Calculated properties

Sn$_3$Cu$_7$Ni$_2$ (#156) by r2SCAN meta-GGA => lattice constant a 4.251 Å, lattice constant c 10.49 Å, density ρ 9.295 g/cc, average nearest-neighbor distance 2.576 Å, minimum distance from Sn to its nearest neighbors 2.556 Å, longest center-to-vertex distance in the Sn coordination polyhedron 3.092 Å
AuCuNi$_2$Se$_8$ (#12) by r2SCAN meta-GGA => lattice constant a 9.759 Å, lattice parameter b 7.295 Å, lattice constant c 8.407 Å, density ρ 6.772 g/cc, average nearest-neighbor distance 2.402 Å, lattice parameter β (conventional cell) 124.2 °
CrPTe$_3$ (#12), +2% (001) biaxial strain by rev-vdW-DF2 => lattice constant a 7.000 Å, lattice parameter b 11.96 Å, lattice constant c 6.963 Å, density ρ 5.630 g/cc, average nearest-neighbor distance 2.587 Å, minimum distance from Cr to its nearest neighbors 2.724 Å
NiPt$_7$ (#225), uniaxial [111] strain of -2% by DFT (PBEsol) => lattice constant a 7.740 Å, density ρ 20.41 g/cc, average nearest-neighbor distance 2.711 Å, minimum distance from Pt to its nearest neighbors 2.711 Å, longest center-to-vertex distance in the Pt coordination polyhedron 2.761 Å, mean lateral strain ε$_{lat}$ 0.733 %
Al$_4$Co$_2$RhRu (#139), -0.75% (001) biaxial strain by r2SCAN meta-GGA => lattice constant a 4.091 Å, lattice constant c 11.63 Å, density ρ 7.333 g/cc, average nearest-neighbor distance 2.495 Å, minimum distance from Ru to its nearest neighbors 2.539 Å, longest center-to-vertex distance in the Ru coordination polyhedron 2.539 Å
CaZnO2 (Pmmn), -1.2% biaxial strain in the (001) plane by DFT (PBEsol) => lattice constant a 3.135 Å, lattice parameter b 4.594 Å, lattice constant c 6.334 Å, density ρ 5.005 g/cc, average nearest-neighbor distance 2.161 Å, minimum distance from Zn to its nearest neighbors 2.090 Å
CuCaO$_2$ (#65) by r2SCAN meta-GGA => lattice constant a 5.392 Å, lattice parameter b 11.01 Å, lattice constant c 3.149 Å, density ρ 4.819 g/cc, average nearest-neighbor distance 2.059 Å, minimum distance from O to its nearest neighbors 1.931 Å
MgCu2SnSe4 (I-4) by r2SCAN meta-GGA => lattice constant a 5.754 Å, lattice constant c 11.59 Å, density ρ 5.072 g/cc, average nearest-neighbor distance 2.458 Å [experiment: MgCu2SnSe4 (tetragonal, I-42m): density = 5.188 g/cm³ (polycrystal, directly measured)]
Cu2HgSnSSe3 (Cm), -1.5% uniaxial strain along [001] by r2SCAN meta-GGA => lattice constant a 8.211 Å, lattice parameter b 8.257 Å, lattice constant c 6.875 Å, density ρ 6.261 g/cc, average nearest-neighbor distance 2.395 Å, minimum distance from Sn to its nearest neighbors 2.462 Å
chlorothiazide form I (C$_7$H$_6$ClN$_3$O$_4$S$_2$), +0.5% (001) biaxial strain by HSE06+D3 => lattice constant a 4.892 Å, lattice parameter b 6.390 Å, lattice constant c 8.895 Å, density ρ 1.869 g/cc, average nearest-neighbor distance 1.246 Å, minimum distance from O to its nearest neighbors 1.421 Å [experiment: C7H6ClN3O4S2 (P1): a = 4.875, b = 6.401, c = 8.98 Å (single crystal, 293 K, single-crystal X-ray diffraction, on the paper's own axes)]
PbSnPd$_5$ (#123), uniaxial [001] strain of +0.5% by r2SCAN meta-GGA => lattice constant a 4.042 Å, lattice constant c 7.689 Å, density ρ 11.34 g/cc, average nearest-neighbor distance 2.784 Å, minimum distance from Pb to its nearest neighbors 2.776 Å, longest center-to-vertex distance in the Pb coordination polyhedron 2.776 Å
indium monosulfide (#58) by r2SCAN meta-GGA => lattice constant a 4.702 Å, lattice parameter b 10.67 Å, lattice constant c 3.963 Å, density ρ 4.908 g/cc, average nearest-neighbor distance 2.525 Å, minimum distance from S to its nearest neighbors 2.525 Å [experiment: a = 4.443, b = 10.642, c = 3.94 Å (diffraction, on the paper's own axes), density = 5.18 g/cm³]
Ba3C (Cmme) by r2SCAN meta-GGA => lattice constant a 7.139 Å, lattice parameter b 22.90 Å, lattice constant c 4.092 Å, density ρ 4.209 g/cc, average nearest-neighbor distance 3.023 Å
arsenic monosulfide (#15) by rev-vdW-DF2 => lattice constant a 10.07 Å, lattice parameter b 8.738 Å, lattice constant c 9.283 Å, density ρ 3.576 g/cc, average nearest-neighbor distance 2.275 Å, lattice parameter β (conventional cell) 103.4 ° [experiment: a = 9.956, b = 9.308, c = 8.869 Å (single crystal, 298 K, single-crystal X-ray diffraction, on the paper's own axes); AsS (α, P21/c): density = 3.5 g/cm³ (298 K)]
AgPd$_3$Sc$_2$ (#99), +1% (001) biaxial strain by r2SCAN meta-GGA => lattice constant a 3.451 Å, lattice constant c 8.801 Å, density ρ 8.193 g/cc, average nearest-neighbor distance 2.797 Å, minimum distance from Pd to its nearest neighbors 2.746 Å, longest center-to-vertex distance in the Pd coordination polyhedron 3.451 Å
CaSr$_4$O$_5$ (#87) by DFT (PBEsol) => lattice constant a 8.006 Å, lattice constant c 5.077 Å, density ρ 4.803 g/cc, average nearest-neighbor distance 2.481 Å
C$_3$H$_3$BrO$_2$ (#36), external pressure of 4 GPa by HSE06+D3 => lattice constant a 5.771 Å, lattice parameter b 10.09 Å, lattice constant c 6.290 Å, density ρ 2.737 g/cc, average nearest-neighbor distance 1.204 Å, minimum distance from H to its nearest neighbors 1.016 Å [experiment: C3H3BrO2 (Cmc21): a = 6.309, b = 10.727, c = 6.391 Å (100 K, diffraction, on the paper's own axes)]
ZnWV (#156), -2% (11-20) biaxial strain by r2SCAN meta-GGA => lattice constant a 4.355 Å, lattice constant c 2.516 Å, density ρ 11.85 g/cc, average nearest-neighbor distance 2.516 Å, minimum distance from Zn to its nearest neighbors 2.516 Å, longest center-to-vertex distance in the Zn coordination polyhedron 3.086 Å
Pb$_7$SSe$_4$Te$_2$ (#166) by r2SCAN meta-GGA => lattice constant a 4.420 Å, lattice constant c 75.72 Å, density ρ 7.984 g/cc, average nearest-neighbor distance 3.100 Å, minimum distance from Pb to its nearest neighbors 3.028 Å, longest center-to-vertex distance in the Pb coordination polyhedron 3.235 Å
palladium monotelluride (#225) by r2SCAN meta-GGA => lattice constant a 5.570 Å, density ρ 8.993 g/cc, average nearest-neighbor distance 2.785 Å, minimum distance from Pd to its nearest neighbors 2.785 Å, longest center-to-vertex distance in the Pd coordination polyhedron 2.785 Å [experiment: PdTe (kotulskite, nickeline type, P63/mmc): density = 9.18 g/cm³]
SnMo$_2$Se$_6$ (#8) by r2SCAN+D3(BJ) => lattice constant a 12.95 Å, lattice parameter b 3.422 Å, lattice constant c 10.33 Å, density ρ 6.466 g/cc, average nearest-neighbor distance 2.561 Å, lattice parameter β (conventional cell) 118.3 °
PtSn$_2$S$_6$ (#12), -1.5% (001) biaxial strain by HSE06+D3 => lattice constant a 13.16 Å, lattice parameter b 3.554 Å, lattice constant c 8.593 Å, density ρ 5.350 g/cc, average nearest-neighbor distance 2.446 Å, minimum distance from Sn to its nearest neighbors 2.529 Å
TiCa$_2$GeO$_6$ (#87) by HSE06 hybrid DFT => lattice constant a 5.301 Å, lattice constant c 7.644 Å, density ρ 4.586 g/cc, average nearest-neighbor distance 1.998 Å
Si$_3$C$_2$Sn (#156), +1.5% (0001) biaxial strain by r2SCAN meta-GGA => lattice constant a 3.526 Å, lattice constant c 17.44 Å, density ρ 4.014 g/cc, average nearest-neighbor distance 2.033 Å, minimum distance from Sn to its nearest neighbors 2.175 Å, longest center-to-vertex distance in the Sn coordination polyhedron 2.212 Å
Ta$_2$LaGe$_2$ (#139) by r2SCAN meta-GGA => lattice constant a 4.115 Å, lattice constant c 12.22 Å, density ρ 10.37 g/cc, average nearest-neighbor distance 2.771 Å
Pt$_2$NiCo (#187) by r2SCAN meta-GGA => lattice constant a 2.703 Å, lattice constant c 16.89 Å, density ρ 15.78 g/cc, average nearest-neighbor distance 2.613 Å
BiZrEr (#129) by DFT (PBEsol) => lattice constant a 4.408 Å, lattice constant c 8.150 Å, density ρ 9.803 g/cc, average nearest-neighbor distance 3.128 Å, minimum distance from Er to its nearest neighbors 3.160 Å, longest center-to-vertex distance in the Er coordination polyhedron 3.500 Å
PdCrP (#189), spin-parallel state by DFT (PBEsol) => lattice constant a 6.308 Å, lattice constant c 3.542 Å, density ρ 7.729 g/cc, average nearest-neighbor distance 2.401 Å
Pt$_5$Cr (#6), uniaxial [010] strain of +2.4% by DFT (PBEsol) => lattice constant a 2.719 Å, lattice parameter b 4.664 Å, lattice constant c 7.156 Å, density ρ 19.15 g/cc, average nearest-neighbor distance 2.661 Å, minimum distance from Pt to its nearest neighbors 2.616 Å
Mg4Pd3In (P4/mmm), -2.4% uniaxial strain along [001] by r2SCAN meta-GGA => lattice constant a 4.526 Å, lattice constant c 6.636 Å, density ρ 6.491 g/cc, average nearest-neighbor distance 2.768 Å, minimum distance from Mg to its nearest neighbors 2.728 Å, longest center-to-vertex distance in the Mg coordination polyhedron 3.200 Å
ε1-copper germanide, uniaxial [100] strain of -2% by r2SCAN meta-GGA => lattice constant a 4.096 Å, lattice parameter b 5.279 Å, lattice constant c 4.557 Å, density ρ 8.875 g/cc, average nearest-neighbor distance 2.543 Å, minimum distance from Cu to its nearest neighbors 2.535 Å [experiment: Cu3Ge (Pmmn): a = 4.2 Å (on the paper's own axes)]
Sn$_3$Ge$_2$Si (#156), -1.5% (0001) biaxial strain by r2SCAN meta-GGA => lattice constant a 4.233 Å, lattice constant c 21.46 Å, density ρ 5.280 g/cc, average nearest-neighbor distance 2.580 Å, minimum distance from Ge to its nearest neighbors 2.399 Å, longest center-to-vertex distance in the Ge coordination polyhedron 2.665 Å